Within DFT (PBEsol), a two-dimensional (2D) nanosheet of Bi3SbSeSTe4 is found to have a lattice parameter a of 4.210 Å, a b of 7.310 Å, a mean NN distance of 2.937 Å and a thickness between the outermost atoms of 7.458 Å. Zr2HfN3 (P-6m2, #187) ((0001)-plane biaxial strain: +1%, cell clamped out of plane) was studied in DFT (PBEsol), where its near-Fermi-level density of states (DOS, window half-width ≈ 0.4 eV) equals 0.249 states/eV per atom, its E(ε) − E(0) equals 4.419 meV atom⁻¹ and its average in-plane normal stress (+ tensile, − compressive) equals 6.496 GPa. InGaSeTe (P-6m2) (+1% biaxial strain in the (0001) plane) was studied in DFT-LDA, where its E(ε) − E(0) equals 1.344 meV atom⁻¹ and its average in-plane normal stress (+ tensile, − compressive) equals 0.786 GPa. tetragonal BaFe2As2 (I4/mmm) (+1.6% uniaxial strain along [001]) was studied in DFT (PBEsol), where its mean transverse normal strain equals -0.506 %. AlIn2P3 (P3m1, #156) (-1.6% [0001] uniaxial strain) was studied in hybrid DFT (HSE06), where its calculated electronic band gap equals 2.01 eV. Within DFT (PBE), Zr2Hf5N7 (C2/m, #12) (under biaxial strain of -1% in the (010) plane) is found to have a maximum distance from Hf to its first-shell neighbors of 2.281 Å and a relative change in the (010) interplanar spacing of 0.690 %. AlBiScLaO6 (R3, #146) (-3.6% [1-100] uniaxial strain) was studied in GW (G0W0 from PBE), where its calculated electronic band gap equals 3.63 eV. dimanganese arsenide (P-62m, #189) (constrained to the Mn2P lattice) was studied in DFT (PBE), where its mean NN distance equals 2.325 Å and its As-site bond length averaged over the 9 nearest neighbours equals 2.378 Å. Within DFT (PBEsol), TiZr2HfO8 (C222, #21) (under biaxial strain of -3% in the (001) plane) is found to have an atomic volume of 13.1 A^3/atom. Within DFT (PBE), mercury(II) sulfate (Pmn2_1, #31) is found to have an atomic volume of 14.0 A^3/atom. Experimentally, it has a volume of 12.65 Å³/atom (diffraction). L12 ZnPt3 (Pm-3m) was studied in DFT (PBE) (remark: doubtful: it includes the strain energy of another functional's geometry), where its ΔH_f equals -0.34 eV/atom. CsYCd8 (C2/m) was studied in PET-OMat-S (machine-learned potential), where its polycrystalline shear modulus in the Voigt-Reuss-Hill approximation equals 8.28 GPa and its Young's modulus (Voigt–Reuss–Hill average) equals 21.37 GPa. Within DFT (r2SCAN), tetragonal copper tetraiodomercurate is found to have a C33 of 24.41 GPa, a C44 of 10.74 GPa, a Poisson's ratio (Hill) of 0.308, a polycrystalline P-wave velocity of 2.337 km/s, a transverse acoustic velocity v_T in polycrystalline form of 1.232 km/s and a Debye temperature derived from elastic moduli of 127.3 K. Sc4YN5 (C2/m, #12) (under biaxial strain of -1.5% in the (010) plane) was studied in PET-OMAD-S (machine-learned potential), where its atomic volume equals 11.5 A^3/atom. Ti3Zr4VSi8 (Pm, #6) was studied in MACE-MPA-0 (machine-learned potential) (remark: without LO-TO splitting), where its highest phonon wavenumber at q = 0 (without LO–TO splitting) equals 398 cm-1. Within PET-OMat-S+D3(BJ) (machine-learned potential), wurtzite ZnO (P63mc) (remark: without LO-TO splitting) is found to have a highest phonon wavenumber at q = 0 (without LO–TO splitting) of 530 cm-1. When it is measured, the highest zone-centre phonon is 552 cm⁻¹ (the silent B1 mode, at 10 K, by inelastic neutron scattering, on a single crystal). A two-dimensional (2D) nanosheet of tungsten(IV) selenide (isotropic in-plane strain of +1%) was studied in DFT (PBE), where its calculated minimum vertical band gap equals 1.565 eV. Within RPBE, a two-dimensional (2D) nanosheet of ordered GaSe0.5S0.5 (isotropic in-plane strain of +1%) is found to have an effective mass of electrons of 0.19 m0. LuInScAlO6 (R3) was studied in MACE-MPA-0 (machine-learned potential), where its ΔH_f equals -3.04 eV/atom. TiS2 (P-3m1) (-2.4% biaxial strain in the (0001) plane) was studied in PBE+D3(BJ), where its atomic volume equals 17.2 A^3/atom. Experiment gives unstrained TiS2 (P-3m1) a volume of 18.96 Å³/atom (diffraction). paraelectric LiNbO3 (R-3c) was studied in DFT-LDA, where its atomic volume equals 10.3 A^3/atom. As measured, it has a volume of 10.29 Å³/atom (diffraction). zinc-blende Sn0.5Ge0.5 was studied in DFT (PBE), where its atomic volume equals 30.0 A^3/atom. fcc elemental iron was studied in DFT (PBEsol) (remark: not the ground state; doubtful), where its polycrystalline P-wave velocity equals 7.683 km/s, its transverse acoustic velocity v_T in polycrystalline form equals 4.496 km/s and its Debye temperature derived from elastic moduli equals 691.4 K. In the lab, Fe (Im-3m) shows a longitudinal speed of sound of 5950 m/s (293 K). In the lab, Fe (bcc, Im-3m) shows a transverse speed of sound of 3.25 km/s (298 K). In the lab, Fe (α, Im-3m) shows a Debye temperature of 467 K (bulk). ordered Si0.5Sn0.5 (P3m1, #156) was studied in DFT-LDA, where its near-Fermi-level density of states (DOS, window half-width ≈ 0.2 eV) equals 0.114 states/eV per atom. InS (Pnnm) (started as P21/c) was studied in SCAN, where its calculated electronic band gap equals 1.82 eV. When it is measured, the band gap is 2.07 eV (β, orthorhombic, indirect). SnSi5 (C2/m, #12) was studied in DFT-LDA, where its atomic volume equals 21.8 A^3/atom. CsCl-type LaZn (Pm-3m) was studied in DFT-LDA, where its atomic volume equals 24.8 A^3/atom. In the lab, it shows a volume of 26.37 Å³/atom (diffraction). 8H-carborundum (P6_3mc, #186) (uniaxial [11-20] strain of +1.5%, laterally clamped) was studied in DFT (r2SCAN), where its effective mass of electrons equals 0.38 m0. In experiments on unstrained SiC (phase not stated), the electron mass is 0.6 m_e (mean value). Within DFT-LDA, In2PAs (P-4m2) (+2% biaxial strain in the (001) plane, other dimensions held) is found to have a calculated electronic band gap of 0.00 eV. monoclinic KO3Cl was studied in PBEsol+D3(BJ), where its calculated electronic band gap equals 5.40 eV. Measurements on KO3Cl (P21/m) find a band gap of 8.0 eV (reflection and photoemission yield spectra). PdMnCsF5 (Imma, #74) was studied in PBE+U, where its magnetic moment per atom equals 0.00 μB/atom. Co2CdSiO5 (P4/nmm, #129) was studied in PBE+U, where its largest single-site spin moment (m_max) equals 2.730 μ_B.